Calculated properties

[HSE06 hybrid DFT] cesium cadmium trichloride (CsCdCl3) (Pm-3m), at the lattice parameters of CsCdBr3: calculated band gap = 2.75 eV [observed: unstrained CsCdCl3 (P63/mmc): optical gap = 4.75 eV (optical absorption)]
[DFT-LDA] MgCdNF (P3m1): volume = 15.0 Å³/atom
[DFT (PBE)] NbWGeSi3 (Cm): density of states within about 0.2 eV of the Fermi level = 0.268 states/eV per atom
[PET-OMAD-S (machine-learned potential)] TiTaSiGe (Pmm2): volume = 15.6 Å³/atom
[HSE06@PBE] Ga2TeSe (P3m1): calculated band gap = 0.62 eV [observed: GaTe0.5Se0.5 (alloy, monoclinic, C2/m): band gap = 1.8 eV (nanostructure, photoluminescence)]
[CHGNet 0.3.0 (machine-learned potential)] Hf2TiO6 (P-3m1): volume = 10.4 Å³/atom
[SCAN] SnCdSTe (Pmn21): density of states within about 0.2 eV of the Fermi level = 0.058 states/eV per atom
[r2SCAN meta-GGA] Ag5CuSn2 (Pm): density of states within about 0.2 eV of the Fermi level = 0.254 states/eV per atom
[DFT (PBE)] tetragonal tungstia (P4/ncc), -1.5% (100) biaxial strain: energy relative to the unstrained cell = 3.996 meV/atom, mean in-plane stress, positive in tension = -2.768 GPa
[MACE-MPA-0 (machine-learned potential)] Cd4HgSe5 (I-4): lowest optical phonon at the zone centre (negative if imaginary) = 33.97 cm⁻¹
[HSE06 hybrid DFT] wurtzite indium monophosphide: calculated band gap = 1.33 eV [observed: InP (P63mc): band gap = 1.42 eV (nanostructure, 300 K, photoluminescence)]
[PET-OMat-S (machine-learned potential)] GeSi2 (Cm), +0.75% (001) biaxial strain: energy relative to the unstrained cell = 1.070 meV/atom, mean in-plane stress, positive in tension = 1.083 GPa